Simulation summary

Within PBEsol, monoclinic Pd₂Pt₂GeSi [Cm] (-2.4% axial strain in the [010] direction) is found to have a density of states within about 0.4 eV of the Fermi level of 0.303 states/eV per atom, an energy relative to the unstrained cell of 2.922 meV/atom and a uniaxial stress, positive in tension of -2.525 GPa.
Al4HfZrC5 [R3m] (-1% biaxial strain in the (11-20) plane) was studied in PBE, where its density of states within about 0.4 eV of the Fermi level equals 0.154 states/eV per atom, its energy relative to the unstrained cell equals 3.055 meV/atom and its mean in-plane stress, positive in tension equals -4.111 GPa.
Within LAK, In4AlSbAs6 [C222] is found to have a density of states within about 0.4 eV of the Fermi level of 0.157 states/eV per atom.
Within PBEsol, rhombohedral NiCo₄Si₁₀ [R-3m] (+3% (0001) biaxial strain) is found to have a density of states within about 0.4 eV of the Fermi level of 0.308 states/eV per atom, an energy relative to the unstrained cell of 24.25 meV/atom and a mean in-plane stress, positive in tension of 10.03 GPa.
monoclinic NbVO₄ [P2₁] (ferromagnetic (001) planes stacked antiferromagnetically) was studied in AM05 (remark: doubtful), where its density of states within about 0.4 eV of the Fermi level equals 0.614 states/eV per atom, its largest spin moment on one atom equals 1.254 μB and its energy relative to the ferromagnetic start equals 117.0 meV per V atom.
trigonal MoSi₂C₃ [P3m1] was studied in PBEsol (remark: doubtful: the average over energy may be far from the value at the Fermi level itself, and can even change the other way), where its density of states within about 0.4 eV of the Fermi level equals 0.360 states/eV per atom.
Mn2IrCu [Pmmm] was studied in PBE, where its density of states within about 0.4 eV of the Fermi level equals 0.697 states/eV per atom and its largest spin moment on one atom equals 2.996 μB.
Within PBEsol, monoclinic Zn₁₃Fe [C2/m] (+1.6% (001) biaxial strain) is found to have a density of states within about 0.4 eV of the Fermi level of 0.282 states/eV per atom and a mean in-plane stress, positive in tension of 2.831 GPa.
monoclinic Ag₃Ir₃Mo₂W₄ [Pm] was studied in r²SCAN, where its density of states within about 0.4 eV of the Fermi level equals 0.613 states/eV per atom.
Within optB88-vdW, spinel Ni₃S₄ (+3% axial strain in the [111] direction) is found to have a density of states within about 0.4 eV of the Fermi level of 0.622 states/eV per atom.
trigonal Mo₂Zr₃HfN₆ [P-3m1] (+1% (11-20) biaxial strain) was studied in PBE, where its density of states within about 0.4 eV of the Fermi level equals 0.416 states/eV per atom.
Within RPBE, orthorhombic AlGaMn₂ [Pmmm] (ferromagnetic (100) planes stacked antiferromagnetically) is found to have a density of states within about 0.4 eV of the Fermi level of 0.876 states/eV per atom, a largest spin moment on one atom of 2.737 μB and an energy relative to the ferromagnetic start of 185.6 meV per Mn atom.
Within PBE, orthorhombic MoTeO₆ [Pmn2₁] (-1.5% (010) biaxial strain) (remark: doubtful) is found to have a density of states within about 0.4 eV of the Fermi level of 0.179 states/eV per atom.
Within PBE+D3(BJ), hexagonal ReW₃Se₈ [P-6m2] (-0.8% axial strain in the [11-20] direction) is found to have a density of states within about 0.4 eV of the Fermi level of 0.247 states/eV per atom, a spin polarisation near the Fermi level of 7.34 %, a largest spin moment on one atom of 0.148 μB, an energy relative to the unstrained cell of 0.574 meV/atom and a uniaxial stress, positive in tension of -1.167 GPa.
Within RPBE, monoclinic Ni₄Pt₃PdSi₈ [Pm] (5 GPa) is found to have a density of states within about 0.4 eV of the Fermi level of 0.274 states/eV per atom.
trigonal MoTiN₂ [P-3m1] was studied in r²SCAN, where its density of states within about 0.4 eV of the Fermi level equals 0.381 states/eV per atom.
Within r²SCAN, VW3Ge2Si6 [Cm] is found to have a density of states within about 0.4 eV of the Fermi level of 0.247 states/eV per atom.
Ti4GeSi7 [C2] (-1.2% uniaxial strain along [010]) was studied in PBEsol, where its density of states within about 0.4 eV of the Fermi level equals 0.349 states/eV per atom, its energy relative to the unstrained cell equals 2.150 meV/atom and its uniaxial stress, positive in tension equals -4.104 GPa.
NbMo2ReS8 [P3m1] (-3% biaxial strain in the (0001) plane) was studied in LDA, where its density of states within about 0.4 eV of the Fermi level equals 0.396 states/eV per atom.
monoclinic Ti₇ZrN₈ [P2/m] was studied in revPBE, where its density of states within about 0.4 eV of the Fermi level equals 0.404 states/eV per atom.
Within r²SCAN, cubic CoS₂ [Pa-3] (ferromagnetic (001) planes stacked antiferromagnetically) is found to have a density of states within about 0.4 eV of the Fermi level of 0.573 states/eV per atom and a largest spin moment on one atom of 0.771 μB. In experiments on CoS2 (pyrite, Pa-3), the ordered moment is 0.9 μB (for Co, 2 K).
Within rVV10, PdSe2 [Pa-3] (+4.5% biaxial strain in the (001) plane, other dimensions held) is found to have a density of states within about 0.4 eV of the Fermi level of 0.607 states/eV per atom, an energy relative to the unstrained cell of 38.26 meV/atom and a mean in-plane stress, positive in tension of 5.689 GPa.
Within PBE, trigonal GeBi₂Ga₂Se₇ [P-3m1] is found to have a density of states within about 0.4 eV of the Fermi level of 0.169 states/eV per atom.
trigonal Mo₂Nb₂SSe₇ [P3m1] (-1% (0001) biaxial strain) was studied in GFN1-xTB (tight binding), where its density of states within about 0.4 eV of the Fermi level equals 0.525 states/eV per atom, its energy relative to the unstrained cell equals 1.518 meV/atom and its mean in-plane stress, positive in tension equals -1.423 GPa.